Calculated properties

CuMoO4-III (P-1) by r2SCAN (remark: not the ground state) → a-axis lattice constant 4.746 angstrom, unit-cell edge length b 4.858 angstrom, c-axis length 5.874 angstrom, crystal density 5.562 g cm⁻³, avg. NN distance r_NN 1.834 angstrom, shortest interatomic distance 1.756 angstrom; vs measured: a = 4.737, b = 4.872, c = 5.864 Å (crystal structure determination, on the paper's own axes)
Cu2CaGeSe4 (I-42m, no. 121) by HSE06 → a-axis lattice constant 6.179 angstrom, c-axis length 10.20 angstrom, crystal density 4.740 g cm⁻³, avg. NN distance r_NN 2.455 angstrom, shortest interatomic distance 2.366 angstrom
Ga3In3S2Te4 (Cm, no. 8) by r2SCAN+D3(BJ) → a-axis lattice constant 18.83 angstrom, unit-cell edge length b 4.008 angstrom, c-axis length 10.32 angstrom
Nb3WSi2C6 (P3m1), Ga substituting for Si (site 1 of 2), 1 in 6 by r2SCAN → a-axis lattice constant 3.258 angstrom, c-axis length 16.75 angstrom, average of the 4 shortest interatomic distances from the doping site 2.114 angstrom, relative change in mean atomic volume 0.941 %
francium gold bromide (Fr4AuBr3) (Cmmm, no. 65), Ag at the Au position (Ag_Au), on 1 of 4 sublattice sites by HSE06 → a-axis lattice constant 10.67 angstrom, unit-cell edge length b 15.06 angstrom, c-axis length 5.317 angstrom, average of the 6 shortest interatomic distances from the doping site 3.841 angstrom, relative change in mean atomic volume 0.750 %
triiron tetraoxide (I4_1/amd, no. 141), As at the O position (As_O), on 1 of 16 sublattice sites by r2SCAN → a-axis lattice constant 6.030 angstrom, c-axis length 8.524 angstrom, average of the 4 shortest interatomic distances from the doping site 2.335 angstrom, relative change in mean atomic volume 2.678 %
tantalum aluminum silicide (TaAlSi), (0001)-oriented slab, ~11 Å thick by PBEsol → a-axis lattice constant 4.865 angstrom, unit-cell edge length b 8.426 angstrom, avg. NN distance r_NN 2.622 angstrom, vertical distance between the top and bottom atoms 8.975 angstrom
ordered AlP0.75As0.25 (Amm2, no. 38) by r2SCAN → a-axis lattice constant 3.905 angstrom, unit-cell edge length b 15.62 angstrom, c-axis length 11.04 angstrom
dititanium carbide (I4_1/amd, no. 141), Pb at the Ti position (Pb_Ti), on 1 of 16 sublattice sites by r2SCAN → a-axis lattice constant 6.138 angstrom, c-axis length 8.686 angstrom, average of the 3 shortest interatomic distances from the doping site 2.548 angstrom, relative change in mean atomic volume 2.184 %
cesium indium bismuth iodide (Cs2InBiI6) (R-3, no. 148) by HSE06 → a-axis lattice constant 9.042 angstrom, c-axis length 21.30 angstrom, crystal density 4.463 g cm⁻³, avg. NN distance r_NN 3.284 angstrom, shortest interatomic distance 3.082 angstrom
hafnium titanium silicide (Hf2TiSi2) (P4/mbm, no. 127) by r2SCAN → a-axis lattice constant 6.801 angstrom, c-axis length 3.699 angstrom, crystal density 8.948 g cm⁻³, avg. NN distance r_NN 2.574 angstrom, average distance from Si to its 9 nearest neighbors 2.691 angstrom
A15 Mo3Si (Pm-3n), W substituting for Si, 1 in 8 by r2SCAN → a-axis lattice constant 4.908 angstrom, average of the 12 shortest interatomic distances from the doping site 2.777 angstrom, relative change in mean atomic volume 1.397 %